When Fe6Ge3LiSi in R3m (-3.6% uniaxial strain parallel to [0001]) is calculated with PW91, the calculated bandgap energy is 0.00 eV.

We ran GGA-PBEsol on NiRuTi2 in P4/mmm (in the unit cell of RuNiAl2) and found that its calculated bandgap energy is 0.00 eV.

When berthierite (FeSb2S4) in Pnma (-1.2% biaxial strain in the (001) plane) is calculated with DFT-LDA (remark: doubtful: the gap is so narrow that the bands may be crossed or inverted), the calculated bandgap energy is 0.07 eV.

We ran GGA-PBE on LiO6RbTa2 in Fm-3m (at p = 2.5 GPa) and found that its calculated bandgap energy is 2.16 eV.

When Ga2Ge4O11 in P-1 is calculated with DFT-LDA, the calculated bandgap energy is 1.85 eV.

We ran GGA-PBE on Cd3Pt3Sn2 in Pmm2 (under biaxial strain of +3% in the (001) plane) and found that its calculated bandgap energy is 0.00 eV.

When Ge2SiC in R3m (at 4 GPa) is calculated with DFT-LDA, the calculated bandgap energy is 0.00 eV.

When N2OZr2 in P2_1/m (initial space group P-1) is calculated with HSE06+D3(BJ)-ATM, the calculated bandgap energy is 2.08 eV.

When CoGeNiSi in Pmn2_1 is calculated with GGA-PBE, the calculated bandgap energy is 0.00 eV.

When GaH2LaTe2 in Pmm2 is calculated with GGA-PBE, the calculated bandgap energy is 0.00 eV.

When ClCs in F-43m is calculated with HSE06@PBE, the calculated bandgap energy is 5.65 eV. Measurements on ClCs (Pm-3m) find a band gap of 8.1 eV.

We ran HSE03 on GeSi3O8 in P2/m and found that its calculated bandgap energy is 5.65 eV.

We ran DFT-LDA on ε-MoO3 and found that its calculated bandgap energy is 1.68 eV. As measured, MoO3 (α, orthorhombic) has a band gap of 3.0 eV (bulk, approximate value).

When lonsdaleite Ge is calculated with B3LYP (remark: doubtful: the step to a band edge, which was taken from another method's bands, may not hold here), the calculated bandgap energy is 0.00 eV.

When Cl8SbTa in Cmmm (at p = 0.5 GPa) is calculated with HSE06@PBE, the calculated bandgap energy is 2.01 eV.

We ran GGA-PBE on OsPSb in Pmn21 and found that its calculated bandgap energy is 0.35 eV.

When CoRu in P2/m is calculated with GGA-PBE, the calculated bandgap energy is 0.00 eV.

We ran PBE+rVV10L on Cu6NbTaTe8 in P-42m and found that its calculated bandgap energy is 0.95 eV.

We ran RPBE on F6Li2Mn in P4_2/mnm and found that its calculated bandgap energy is 2.41 eV.

We ran MS2 on GeIrNiSi in Pm and found that its calculated bandgap energy is 0.00 eV.

When Si5GeN8 in Pm (+1% biaxial strain in the (001) plane) is calculated with GFN1-xTB (tight binding), the calculated bandgap energy is 3.82 eV.

We ran rev-vdW-DF2 on 2H-Te2W in P6_3/mmc (under biaxial strain of +0.75% in the (0001) plane) and found that its calculated bandgap energy is 0.79 eV. Experiment gives Te2W (1T', 6-layer polytype) a band gap of 0.06 eV (quantum spin Hall monolayer on bilayer graphene/6H-SiC, scanning tunneling spectroscopy).

When orthorhombic GeS in Pnma (under biaxial strain of +3% in the (100) plane, other dimensions fixed) is calculated with PBE0, the calculated bandgap energy is 2.75 eV. In experiments on unstrained GeS (Pnma), the band gap is 1.59 eV (single crystal, room-temperature absorption).

We ran HSE06@PBE on O10SbTa3 in Pm and found that its calculated bandgap energy is 3.58 eV.